DFT results

We ran PBE+D3(BJ) on trigonal TaSnSe4 [P-3m1] (-3% (0001) biaxial strain) and found that its lattice constant a is 3.538 Å, its lattice constant c is 12.35 Å, its density is 7.632 g/cm³, its mean distance to the nearest neighbour is 2.633 Å, its shortest distance from Se to its first shell of neighbours is 2.612 Å and its longest distance from Se to its first shell of neighbours is 2.655 Å.
We ran revPBE on cubic MnGa2Al [Fm-3m] (using the MnPt2Al cell parameters) and found that its density of states within about 0.2 eV of the Fermi level is 0.700 states/eV per atom, its mean Fermi velocity is 5.055 10⁵ m/s, its spin polarisation near the Fermi level is -39.46 % and its largest spin moment on one atom is 3.249 μB.
When tetragonal FeCo3 [P4/mmm] is calculated with revPBE, the density of states within about 0.2 eV of the Fermi level is 1.029 states/eV per atom, the mean Fermi velocity is 3.234 10⁵ m/s, the spin polarisation near the Fermi level is -60.36 % and the largest spin moment on one atom is 2.422 μB.
When rhombohedral Cd2PCl [R3m] (using the Cd2AsCl cell parameters) is calculated with DFT-PBEsol, the mean distance to the nearest neighbour is 2.555 Å and the mean distance from the P site to its 4 nearest neighbours is 2.526 Å.
We ran DFT-PBE on rhombohedral In4PAsSb2 [R3m] and found that its formation energy is -0.1 eV/atom.
We ran PET-MAD-S 1.6+D3(BJ) (machine-learned potential) on 2H-copper indium oxide (+0.8% (11-20) biaxial strain) (remark: without LO-TO splitting) and found that its highest zone-center phonon is 707 cm-1. In the lab, unstrained CuInO2 (3-layer polytype, R-3m) shows a highest zone-centre phonon of 678 cm⁻¹ (powder, Raman).
When rhombohedral AuBiSSe [R3m] (at 3 GPa) is calculated with DFT-PBEsol, the volume is 28 Å³/atom.
We ran DFT-PBE on monoclinic RbKRe4As4 [C2/m] and found that its density of states within about 0.2 eV of the Fermi level is 0.488 states/eV per atom.